Computed values

orthorhombic ordered W0.5Mo0.5 (space group Cmmm) was studied in DFT (PBEsol), where its mean atomic volume equals 15 Å³ per atom.
In the lab, Cd0.5Zn0.5S0.5Se0.5 (wurtzite, P63mc) shows a band gap of 2.45 eV (film, 300 K, optical transmission). Within DFT (PBEsol), trigonal ordered Cd0.5Zn0.5S0.5Se0.5 (space group P3m1) is found to have a calculated largest energy gap near the Fermi level of 0.588 eV and a calculated occupied-unoccupied gap of 0.588 eV.
Within DFT (PBEsol), the monoclinic GaAgSeTe(010) surface (space group Cc) (8.6 Å slab) is found to have an EA of 4.1 eV.
The neutral S vacancy (next to 3 In) in a sheet of ordered In0.5Ga0.5S (calculated in a cell of 36 atoms) was studied in hybrid DFT (HSE06) (remark: doubtful), where its EA equals 4.3 eV.
the trigonal ZnMgPI(11-20) surface (space group P3m1) (8.5 Å slab) was studied in DFT (PBEsol), where its calculated energy band gap equals 1.6 eV.
Within PBE0@PBE, the tetragonal ordered In0.25Ga0.25Al0.5N(100) surface (space group I-4) (9.0 Å slab) is found to have a calculated minimum direct energy gap of 2.270 eV.
trigonal ordered GaTe0.25S0.25Se0.5 (space group P3m1) was studied in LDA (VWN), where its electron band mass equals 0.09 m0.
the chalcopyrite cadmium tin arsenide(110) surface (4.3 Å slab) was studied in DFT (PBEsol), where its ⟨d_NN⟩ equals 2.560 Å, its film thickness measured between the outermost atomic centers equals 3.123 Å and its smallest interatomic separation equals 2.546 Å.
Experimentally, HgSe (F-43m) has a volume of 27.98 Å³/atom (diffraction). Within DFT (PBE), zinc-blende HgSe (space group F-43m) is found to have a mean atomic volume of 31 Å³ per atom.
When bulk CuP2 (P21/c) is measured, the band gap is 1.55 eV (optical absorption edge at room temperature). the monoclinic copper diphosphide(110) surface (space group P21/c) (7.1 Å slab) was studied in DFT (PBE), where its calculated energy band gap equals 0.0 eV.
Within PBE+D3(BJ), hexagonal ordered NbS1.5Se0.5 (space group P-6m2) (remark: doubtful) is found to have a density of states within about 0.4 eV of the Fermi energy of 0.698 states/eV per atom.
Within DFT (PBEsol), hexagonal PbCd (space group P-6m2) is found to have a heat of formation of 0.1 eV atom⁻¹.
Within RPBE, the gamma-CuTi(100) surface (4.7 Å slab) is found to have a density of states within about 0.2 eV of the Fermi energy of 1.228 states/eV per atom.
The (11-20) surface of MgZnS2 (space group R3m) (7.8 Å film) was studied in DFT (PBEsol), where its ⟨d_NN⟩ equals 2.305 Å, its film thickness measured between the outermost atomic centers equals 6.309 Å and its smallest interatomic separation equals 2.241 Å.
Within DFT (PBE), the Z-phase CrNbN(100) surface (4.5 Å slab) (remark: doubtful) is found to have a ⟨d_NN⟩ of 1.975 Å, a film thickness measured between the outermost atomic centers of 3.169 Å and a smallest interatomic separation of 1.906 Å.
Within PET-OMat-S (machine-learned potential), the orthorhombic PdCoAs(100) surface (space group Pnma) (13.0 Å slab) is found to have a surface energy σ of 1.3 J m-2.